Calculations on θ-copper dialuminide (space group I4/mcm, tetragonal) with revPBE+D3 yield a G_iso of 48.1 GPa, an E_iso of 127 GPa, a ν (polycrystalline) of 0.321, a c11 of 201 GPa, a c12 of 89.6 GPa and a c13 of 67.0 GPa. Measurements on it find a shear modulus of 41.4 GPa (4.2 K, ultrasonic pulse-echo), a Young's modulus of 109.9 GPa (theta phase, 4.2 K, pulse-echo-overlap ultrasound) and a Poisson's ratio of 0.34 (4.2 K, ultrasonic pulse-echo).